With optB86b-vdW, we obtain for Ge7Si3 (R3m) (+2.4% biaxial strain in the (11-20) plane, other dimensions held) (remark: doubtful: the gap is so narrow that the bands may be crossed or inverted) a theoretical band gap of 0.09 eV. With DFT (r2SCAN), we obtain for Zr2Ti2GeSi (P4mm) (-1% biaxial strain parallel to (001)) a density of states within about 0.2 eV of the Fermi level of 0.822 states/eV per atom, an energy relative to the unstrained cell of 3.087 meV/atom and a mean in-plane stress, positive in tension of -2.763 GPa. Calculations on FeMn2CoAl2 (I4/mmm) with MS-PBEl yield a magnetic moment of 1.47 μB/atom. Calculations on Ta2MnRu (Fm-3m) with DFT (PBEsol) yield a formation energy of -0.26 eV/atom. Calculations on FeRhCoSi (F-43m) (-2% uniaxial strain along [001]) with hybrid DFT (HSE06) yield a theoretical band gap of 0.00 eV. With LAK, we obtain for Ta5V (Cmmm) a density of states within about 0.2 eV of the Fermi level of 1.303 states/eV per atom. With DFT (PBEsol), we obtain for ScTlSe2 (P63/mmc) an electron effective mass of 0.88 m_e. With DFT (r2SCAN), we obtain for ordered MgS0.2Se0.8 (Immm) (ε_[010] = +1.2%, uniaxial) a lowest optical phonon at the zone centre (negative if imaginary) of 91.51 cm⁻¹, a mean lattice thermal conductivity at 300 K of 5.641 W/(m K) and a mean lattice thermal conductivity at 300 K with a single isotope of each element of 5.707 W/(m K). With DFT (r2SCAN), we obtain for VMo2AlN4 (P3m1) a density of states within about 0.2 eV of the Fermi level of 0.495 states/eV per atom. Calculations on TiCu (Pmma) with r2SCAN+SOC yield a density of states within about 0.2 eV of the Fermi level of 0.718 states/eV per atom, a largest spin moment on one atom of 0.640 μB and a largest orbital moment on one atom, in size of 0.003 μB. Calculations on InGa4N2As3 (R3m) with PET-OMAD-S (machine-learned potential) yield a volume of 18.8 Å³/atom. Calculations on ZnNi2In (Pmm2) (constrained to the ZnPt2In lattice) with DFT (r2SCAN) yield a density of states within about 0.2 eV of the Fermi level of 0.514 states/eV per atom and a mean Fermi velocity of 5.580 10⁵ m/s. With DFT-LDA, we obtain for MgTiRuIr (F-43m) an elastic constant C44 of 96.46 GPa, a Poisson's ratio (Hill average) of 0.311, a longitudinal speed of sound in a polycrystal of 5.604 km/s, a transverse speed of sound in a polycrystal of 2.936 km/s and an elastic Debye temperature of 405.3 K. With hybrid DFT (HSE06), we obtain for ordered Cs1.5Rb0.5S (P-4m2) a theoretical band gap of 2.79 eV. With hybrid DFT (HSE06), we obtain for Nb2FePtSn2 (I-42d) (-3% biaxial strain parallel to (100)) a theoretical band gap of 0.94 eV. With PET-OMAD-S (machine-learned potential), we obtain for PbAgBi (P63mc) (remark: without LO-TO splitting) a highest zone-center phonon of 110 cm-1. With DFT (PBEsol), we obtain for PdAg5 (Cmmm) (+2.4% equibiaxial strain in (100), other strain components zero) a lowest optical phonon at the zone centre (negative if imaginary) of 88.70 cm⁻¹. Calculations on LiCd2InTe3Se (Cm) with DFT (PBEsol) yield a longitudinal speed of sound in a polycrystal of 3.101 km/s, a transverse speed of sound in a polycrystal of 1.547 km/s and an elastic Debye temperature of 163.6 K. With DFT (PBEsol), we obtain for Mg2Zn3S2Se3 (R3m) a formation energy of -0.94 eV/atom. With r2SCAN-L, we obtain for CsK2Ag3Sb2 (R-3m) a volume of 32.9 Å³/atom. Calculations on Ti4C2AsP (P-6m2) with HISS yield a density of states within about 0.2 eV of the Fermi level of 0.462 states/eV per atom. With DFT-LDA, we obtain for hcp Fe a volume of 9.5 Å³/atom. Experiment gives Fe (Im-3m) a volume of 11.70 Å³/atom (8 K, diffraction). Calculations on Ta3VSn4 (Amm2) with r2SCAN+SOC (remark: doubtful: it includes the strain energy of another functional's geometry) yield an energy of mixing from VSn and TaSn in the I4/mmm structure of 21.05 meV/atom. Calculations on VHf2WC4 (Pmmm) with DFT (r2SCAN) yield a theoretical band gap of 0.00 eV.